LiBO2 (P21/c)
functional: PBEsol
unit-cell parameter a: 5.806 Å
b-axis length: 4.363 Å
unit-cell parameter c: 6.453 Å
lattice parameter β: 114.14 deg
measured: a = 5.853, b = 4.346 Å (monoclinic, infinite BO2 chains, single crystal, P2_1/c setting, single-crystal XRD, on the paper's own axes)

NaBH4 (P42/nmc)
functional: SCAN
unit-cell parameter a: 4.264 Å
unit-cell parameter c: 5.762 Å
measured: a = 4.354, c = 5.907 Å (tetragonal, 78 K, body-centred cell, X-ray diffraction)

LaAgSb2 (P4/nmm)
functional: BLYP
unit-cell parameter a: 4.512 Å
unit-cell parameter c: 11.404 Å
measured: a = 4.394, c = 10.868 Å (tetragonal layered, single crystal, 240 K, single-crystal X-ray diffraction)

trigonal Te (P3121)
functional: BLYP
unit-cell parameter a: 5.234 Å
unit-cell parameter c: 5.914 Å
measured: a = 4.45, c = 5.88 Å (A8)